We ran HSE06 on LiYSn (P63mc) and found that its calculated band gap is 0.00 eV.
When NbOI2 (C2) is calculated with optB86b-vdW, the net magnetic moment is 0.00 μB/atom.
In experiments on BaTiO3 (Pm-3m), the volume is 12.87 Å³/atom (diffraction). We ran r²SCAN+rVV10 on cubic BaTiO3 (Pm-3m) and found that its volume is 12.6 Å³/atom.
We ran r²SCAN+rVV10 on SiN (P63/mmc) and found that its calculated least direct gap is 3.16 eV.
We ran the Bethe-Salpeter equation (on r²SCAN's bands) on Na2(NH2)Br (Cmm2) and found that its binding energy of the lowest singlet exciton by the Bethe-Salpeter equation is 0.743 eV, its height of the first bright exciton above the lowest singlet is 0.000 meV, its total oscillator strength of the first bright exciton is 1.23 per nm³, its best-polarised oscillator strength of the first bright exciton is 3.7 per nm³ and its height of the lowest singlet exciton above the lowest triplet is 233.1 meV.
We ran r²SCAN+rVV10 on ScBr2F (Immm) and found that its density is 3.79 g/cm³, its energy above competing phases is 0 meV/atom and its cohesive energy is 4.75 eV/atom.
When Mg2TiS4 (Cmm2) is calculated with HSE06, the calculated band gap is 1.84 eV.
When Y2AlGe2 (Immm) is calculated with r2SCAN, the density is 5.45 g/cm³, the energy above competing phases is 5 meV/atom, the cohesive energy is 4.74 eV/atom and the states at Fermi level is 0.50 per eV per atom.
When xenotime-type LuAsO4 is calculated with HSE06, the calculated band gap is 6.03 eV.
When SrAuTeF (P4/nmm) is calculated with r²SCAN+rVV10, the volume is 21.9 Å³/atom.
We ran an optimally tuned hybrid (PBE-based, with a spin-orbit correction) on LiCuNb2O6 (R3) and found that its calculated excess of the least direct gap over the band gap, by the optimally tuned hybrid is 0.01 eV.
We ran r2SCAN on NaCa2Cu3Sb3 (Pmmn) and found that its net magnetic moment is 0.00 μB/atom.